When rhombohedral potassium calcium iodide (KCaI3) (R-3, No. 148) is calculated with r2SCAN+rVV10, the formation energy from the elements is -1.76 eV atom⁻¹.
We ran r2SCAN+rVV10 on hexagonal RbGe3NbO9 (P-6c2, No. 188) and found that its formation energy from the elements is -2.18 eV atom⁻¹.
When Sb2O3 (Pccn) is calculated with DFT-HSE06, the formation energy from the elements is -1.27 eV atom⁻¹. Experiment gives it a formation enthalpy of -708.7 kJ/mol (298 K, assessed thermochemical value).
When orthorhombic CsBiTa2O7 (Pmc2_1, No. 26) is calculated with DFT-r2SCAN, the formation energy from the elements is -2.61 eV atom⁻¹.
We ran DFT-r2SCAN on tetragonal LiGaGeSe4 (I-4, No. 82) and found that its formation energy from the elements is -0.73 eV atom⁻¹.
We ran r2SCAN+D4 on tetragonal Bi2Te (P4/nmm, No. 129) and found that its formation energy from the elements is -0.09 eV atom⁻¹.
When monoclinic Hf2Sb3Te (Cm, No. 8) is calculated with r2SCAN+rVV10, the formation energy from the elements is -0.60 eV atom⁻¹.
When trigonal Li2Cu3H (P-3m1, No. 164) is calculated with optB86b-vdW, the formation energy from the elements is -0.13 eV atom⁻¹.
When NaPrF4 (P3) is calculated with r2SCAN+rVV10, the formation energy from the elements is -4.02 eV atom⁻¹. In the lab, NaPrF4 (alloy, P-6) shows a formation enthalpy of -2290 kJ/mol (298 K, oxide melt solution calorimetry).
When tetragonal ZnPd(CN)4 (I-4m2, No. 119) is calculated with DFT-r2SCAN, the formation energy from the elements is 0.21 eV atom⁻¹.
When trigonal TaNbC (P3m1, No. 156) is calculated with DFT-r2SCAN, the formation energy from the elements is -0.64 eV atom⁻¹.
We ran DFT-r2SCAN on AgFeSe2 (Pmc21) and found that its formation energy from the elements is -0.31 eV atom⁻¹.
When triclinic Ca2ReO5(CN) (P1, No. 1) is calculated with r2SCAN+rVV10, the formation energy from the elements is -1.92 eV atom⁻¹.
When YNiTe4 (P4/nmm) is calculated with r2SCAN+rVV10, the formation energy from the elements is -0.72 eV atom⁻¹.
When trigonal LiAu2Al2 (P-3m1, No. 164) is calculated with DFT-r2SCAN, the formation energy from the elements is -0.55 eV atom⁻¹.
We ran r2SCAN+rVV10 on fluorite-type LaH2 (Fm-3m) and found that its formation energy from the elements is -0.75 eV atom⁻¹. Experiment gives it a formation enthalpy of -208 kJ/mol, or -0.719 eV per atom (roughly).
When La2BeSi3 (P-6m2) is calculated with DFT-r2SCAN, the formation energy from the elements is -0.69 eV atom⁻¹.
We ran r2SCAN+rVV10 on orthorhombic Sr2HfTe4 (Pbam, No. 55) and found that its formation energy from the elements is -1.50 eV atom⁻¹.
We ran DFT-r2SCAN on hexagonal Ti4InAlC2 (P-6m2, No. 187) and found that its formation energy from the elements is -0.78 eV atom⁻¹.
When monoclinic V4MoO13 (Pm, No. 6) (ISPIN = 1) is calculated with DFT-r2SCAN, the formation energy from the elements is -2.37 eV atom⁻¹.
When monoclinic SrGa2AsH2 (Cm, No. 8) is calculated with DFT-r2SCAN, the formation energy from the elements is -0.50 eV atom⁻¹.
When Li2PdAg2 (R-3m) is calculated with DFT-r2SCAN, the formation energy from the elements is -0.21 eV atom⁻¹.
When tetragonal SrCu2As4 (I4/mmm, No. 139) is calculated with DFT-r2SCAN, the formation energy from the elements is -0.30 eV atom⁻¹.
We ran DFT-HSE06 on rock-salt rubidium hydride and found that its formation energy from the elements is -0.18 eV atom⁻¹. As measured, it has a formation enthalpy of -52.3 kJ/mol (powder, tabulated standard enthalpy of formation).